Calculated properties

| formula | space group | case | functional | remark | result | experimental value |
|---|---|---|---|---|---|---|
| Mg2CdO3 | Immm | (010) surface, 9.0 Å film | PBE0@PBE | - | EA 2.7 eV | - |
| SnGe2SeTe2(11-20) slab | #156 | 8.4 Å film | PBE | - | valence band maximum below the vacuum level 4.5 eV | - |
| NbW2MoSe8 | Pmm2 | Cl substituting for Se (next to 2 Mo and 1 W), 1 in 16 | r²SCAN | doubtful: it includes the strain energy of another functional's geometry | ΔE_sub 0.4 eV | - |
| rock salt lead monotelluride(001) slab | - | 16.4 Å film | PET-MAD-S 1.6 (machine-learned potential) | - | specific surface energy 0.2 J/m² | - |
| indium(II) sulfide (InS) | #194 | atomically thin sheet, 2 layers | rev-vdW-DF2 | - | EA 5.0 eV | - |
| Zr2SiGe | Pmn21 | (010) surface, 21.0 Å film | PBEsol | - | DOS within ~0.2 eV of E_F 0.427 states/eV per atom | - |
| Al2NP(100) slab | #115 | 12.4 Å film | r²SCAN | - | specific surface energy 1.0 J/m² | - |
| ordered Mg0.125Zn0.875O | #156 | neutral zinc-site vacancy (site 6 of 7), 48-atom cell, from the pure elements | revPBE | doubtful: it includes the strain energy of another functional's geometry | E_f 5.7 eV | - |
| SnGeSb2Te5 | #8 | - | PBEsol | - | volume per atom 31 Å3/atom | - |
| SnSi2CGe2 | #1 | aluminum dopant on a tin site (next to 2 C and 2 Ge), 1 in 6 | LDA | - | DOS within ~0.4 eV of E_F 0.132 states/eV per atom | - |
| ordered GeSe0.5Te0.5 | #8 | neutral selenium on the tellurium site (site 1 of 3), 36-atom cell, from the pure elements | PET-OMAD-S (machine-learned potential) | - | E_f -0.3 eV | - |
| half-Heusler NiMnSb(110) slab | #216 | 8.4 Å film | PBE | - | work function φ 4.4 eV | - |
| GaB2AsSb2 | #8 | neutral boron on the gallium site, 30-atom cell | r²SCAN | - | calculated largest spacing between adjacent energy levels near the Fermi level 0.756 eV; calculated gap between the highest occupied and lowest unoccupied levels 0.756 eV | - |
| YTi2Ga4 | I4/mmm | (101) surface, 8.3 Å film | r²SCAN | - | DOS within ~0.2 eV of E_F 0.705 states/eV per atom | - |
| GeS | R3m | (11-20) surface, 16.9 Å film | BLYP | doubtful: it includes the strain energy of another functional's geometry | specific surface energy -0.1 J/m² | - |
| ordered Cd0.5Hg0.5Te(110) slab | #26 | 8.0 Å film | PBEsol | - | valence band maximum below the vacuum level 5.1 eV | - |
| InGaSbAs(11-20) slab | #160 | 10.8 Å film | r²SCAN | - | valence band maximum below the vacuum level 4.9 eV | - |
| SnO2 | P42/nmc | (100) surface, 10.8 Å film | r²SCAN | doubtful: it includes the strain energy of another functional's geometry | specific surface energy 1.2 J/m² | - |
| Hf3SnSe2S6 | - | neutral Se vacancy in a sheet, 36-atom cell, from the pure elements | r²SCAN | - | E_f 1.4 eV | - |
| InGa2Al2As5(010) slab | #44 | 8.1 Å film | LDA | - | mean nearest-neighbour distance 2.440 Å; geometric slab thickness excluding atomic radii 6.702 Å; smallest interatomic separation 2.400 Å | - |
| Lu2Zn17 | #166 | - | r²SCAN | - | ρ 8.389 g cm⁻³; mean nearest-neighbour distance 2.582 Å; lattice constant a 8.812 Å; lattice parameter c 12.90 Å; average distance from Lu to its 19 nearest neighbors 3.218 Å | a = 8.922, c = 13.102 Å (diffraction structure determination) |
| Nb2CN | #166 | neutral carbon on the nitrogen site, 28-atom cell | LAK | - | DOS within ~0.4 eV of E_F 0.312 states/eV per atom | - |
| wolframite-type scandium orthotantalate(010) slab | - | 11.4 Å film | HSEsol | - | calculated electronic band gap 5.6 eV | - |
| zircon-type lutetium(III) phosphate(110) slab | #141 | 7.2 Å film | PBE+D3 | - | valence band maximum below the vacuum level 7.3 eV | - |